formula	space group	case	measured	theory	remark	result
tellurium dioxide (TeO2)	Pa-3	-	TeO2 (P41212): volume 14.66 Å³/atom (diffraction)	DFT (r2SCAN)	-	average volume per atom 13.1 Å^3/atom
Li3Zr4Ni4In3Sn	R3m	temperature: 300, bands: hse06, carriers: electrons, doping: 19	-	phonons at Γ and the response to a field (r2SCAN)	-	total (electronic + ionic) dielectric constant passed to AMSET 31.3; effective polar optical phonon energy 28 meV
Cd2TaN3	Cmc21	-	-	DFT (r2SCAN)	-	D_calc 8.06 g cm⁻³; energy above the lowest-energy combination of other phases 130 meV per atom; E_coh 4.50 eV/atom
BiSb3O6	P21	-	-	hybrid DFT (HSE06)	-	theoretical smallest valence-to-conduction band separation at the same k-point 2.91 eV
Sr2Rh3Al10Si4	I4/mmm	-	-	DFT (r2SCAN)	-	incompressibility 99 GPa
LiBa2GaP2H2	P-4m2	(102) surface	-	DFT (r2SCAN)	may be polar	E_surf 0.57 J/m^2
K2Hg2CdS4 (101)	Pbcn	-	-	r2SCAN+rVV10	-	E_surf 0.36 J/m^2
Re2SiO6	P-31m	-	-	DFT (r2SCAN)	-	average volume per atom 9.2 Å^3/atom
LiCrSb4O8	P-4b2	-	-	DFT (r2SCAN)	the magnetic order is undecided	maximum local magnetic moment 2.40 μB; magnetization 0.17 T; energy by which FM order is favored over the best competing order -1 meV per magnetic atom
CaHgTi2O6	I-42m	-	-	DFT (r2SCAN)	-	theoretical Eg 1.90 eV
Na2In2Bi2Sb5As	Pm	-	-	strained cells' stresses (r2SCAN)	-	longitudinal modulus used as AMSET input 39 GPa
Cu2ZnGeTeS3 (20-1)	Cm	-	-	DFT (r2SCAN)	may be polar	E_surf 0.46 J/m^2
YNiAl2	Cmcm	-	-	DFT (r2SCAN)	-	net magnetization 0.00 μB/atom
calcium magnesium nitride (CaMg2N2)	P-3m1	temperature: 300	-	Boltzmann equation in r2SCAN	-	κl,avg at T = 300 K (r²SCAN) 15.6 W/m·K; lattice thermal conductivity along the least conductive direction at 300 K (BTE, r2SCAN) 13.29 W/m·K; κL,max/κL,min at 300 K (r2SCAN, BTE) 1.26; mean ratio of phonon line width to phonon frequency at 300 K (DFT-BTE, r2SCAN) 1.56 %; Wigner coherence term as a fraction of the total lattice thermal conductivity at 300 K (r2SCAN, Boltzmann transport) 1.99 %
Sb2Se2S	Pnma	temperature: 900, bands: hse06, carriers: electrons, doping: 19	-	AMSET without the carriers' screening of phonons (r2SCAN's bands fitted to HSE06's, with spin-orbit coupling)	-	μe (AMSET, 900 K) 10 cm²/(V s); AMSET electron mobility along the second-best axis at 900 K 4 cm²/(V s); fraction of electron scattering due to polar phonons in the pure crystal at 900 K 92 %; inverse electron lifetime due to polar phonons in the impurity-free crystal at 900 K 318.2 per ps; electron mobility at n = 10¹⁹ cm⁻³ and 900 K (AMSET) 9 cm²/(V s); electrical conductivity at an electron concentration of 10¹⁹ cm⁻³ and 900 K (AMSET) 15 S/cm
hexagonal YGaO3	P63cm	-	-	Boltzmann equation in r2SCAN	-	Wigner coherence term as a fraction of the total lattice thermal conductivity at 300 K (r2SCAN, Boltzmann transport) 6.83 %; κL,max/κL,min at 300 K (r2SCAN, BTE) 1.54; lattice thermal conductivity along the least conductive direction at 300 K (BTE, r2SCAN) 9.55 W/m·K; mean ratio of phonon line width to phonon frequency at 300 K (DFT-BTE, r2SCAN) 2.78 %; κl,avg at T = 300 K (r²SCAN) 11.27 W/m·K
LaMgZnNbN4	Cc	-	-	DFT (r2SCAN)	-	D_calc 5.41 g cm⁻³; energy above the lowest-energy combination of other phases 107 meV per atom; E_coh 5.10 eV/atom
MgSb2S4	R-3m	-	-	r2SCAN+rVV10	-	total (electronic + ionic) dielectric constant 69.0
MgZr4N6	C2/m	-	-	DFT (r2SCAN)	-	incompressibility 185 GPa
ScTe4 (211)	P4/mcc	-	-	r2SCAN+rVV10	-	E_surf 0.37 J/m^2
SrPtH4	I4/mcm	-	-	r2SCAN+rVV10	-	net magnetization 0.00 μB/atom
Nb5SiSb2	Pnma	(111) surface	-	r2SCAN+rVV10	-	E_vac − EF 4.15 eV
Hf2Zr2AsN4Br2	R-3m	-	-	r2SCAN+D4	-	enthalpy of formation -1.77 eV/atom
MgAl2SiN4	Pmn21	temperature: 300	-	hybrid DFT (HSE06)	-	κL along c at 300 K (HSE06, phonon BTE) 107.69 W/m·K
magnesium molybdate (MgMoO4)	F-43m	-	MgMoO4 (C2/m): refractive index 1.82 (powder, at 589 nm, least principal value, grain immersion in white light)	r2SCAN, of the electrons alone, at long wavelengths	-	optical birefringence 0.000; RI 1.427
TlInF6	R-3	-	-	DFT (r2SCAN)	or more	energy separation to the next conduction band at the CBM 5.00 eV; minimum energy separation to the next conduction band for states near the CBM 5.00 eV
CaV4O11	C2/m	-	-	DFT (r2SCAN)	-	optical dielectric constant calculated with r2SCAN 3.99
ZrCu6Ga6 (100)	Immm	-	-	DFT (r2SCAN)	-	E_surf 1.43 J/m^2
CoO(OH)	R3m	-	-	DFT (r2SCAN)	-	incompressibility 151 GPa
magnesium metavanadate (MgV2O6)	C2/m	temperature: 300	-	Boltzmann equation in PET-MAD, on a structure that the potential relaxed and DFT didn't	-	off-diagonal share of the lattice thermal conductivity at 300 K in an MLIP-based BTE calculation 12.45 %; fraction of the scattering of heat-carrying phonons arising from four-phonon (4ph) processes at 300 K in a Boltzmann transport calculation with a machine learning interatomic potential (MLIP) 9.1 %; κ-weighted median phonon MFP (MLIP, BTE, 300 K) 4.8 nm; a-axis lattice thermal conductivity at 300 K (BTE, machine-learned potential) 4.05 W/m·K; lattice thermal conductivity κb at 300 K from BTE calculations with an ML potential 6.19 W/m·K; lattice thermal conductivity κL in the c direction at 300 K from the phonon BTE with a machine learning interatomic potential 3.85 W/m·K
ZrNi2Al4Si (114)	I4/mmm	without spin polarization	-	r2SCAN+rVV10	-	E_surf 1.69 J/m^2
cinnabar-type mercury selenide	P3121	-	HgSe (F-43m): band gap 0.0 eV (zero-gap material)	hybrid DFT (HSE06)	-	theoretical smallest valence-to-conduction band separation at the same k-point 1.49 eV; theoretical band gap including spin-orbit coupling 1.40 eV